First-principles data

At the DFT-PBEsol level, HfZr2N3 [Immm] (+2% biaxial strain in the (100) plane) shows a volume of 12 Å³ per atom.
At the DFT-PBEsol level, tetragonal perovskite SZO (-1.2% equibiaxial strain in (001)) shows a volume of 14 Å³ per atom. In experiments on unstrained SrZrO3 (Pnma), the volume is 13.79 Å³/atom (diffraction).
At the optB88-vdW level, WSe3 (tungsten triselenide) [P4/ncc, No. 130] (-0.5% equibiaxial strain in (001)) shows a volume of 30 Å³ per atom.
At the DFT-PBE level, C4ScTi3 [Cmmm, No. 65] (+3% equibiaxial strain in (010)) shows a volume of 11 Å³ per atom.
At the PET-OMat-S (machine-learned potential) level, Al4Cu2NiPt [Pmmm, No. 47] shows a volume of 13 Å³ per atom.
According to SevenNet-l3i5 (machine-learned potential), AlSi2TaO8 [I-4m2] has a volume of 10 Å³ per atom.
At the DFT-PBE level, Ruddlesden–Popper LaLiO4Ti (-0.75% equibiaxial strain in (001)) shows a volume of 12 Å³ per atom. As measured, unstrained LaLiO4Ti (P4/nmm) has a volume of 12.28 Å³/atom (diffraction).
At the DFT-PBE level, Sr2ZrTiO6 [I4/m] (+1.5% biaxial strain in the (001) plane) shows a volume of 13 Å³ per atom.
According to DFT (r2SCAN), EuGe2 (europium digermanide) [P6/mmm, No. 191] has a volume of 23 Å³ per atom.
At the DFT-PBEsol level, C3Si [R3m] shows a volume of 8 Å³ per atom.
At the GFN1-xTB (tight binding) level, C2Ge8SiSn [Cm, No. 8] (+0.8% equibiaxial strain in (010)) shows a volume of 20 Å³ per atom.
According to DFT (r2SCAN), Ge3Sn [R3m, No. 160] has a volume of 26 Å³ per atom.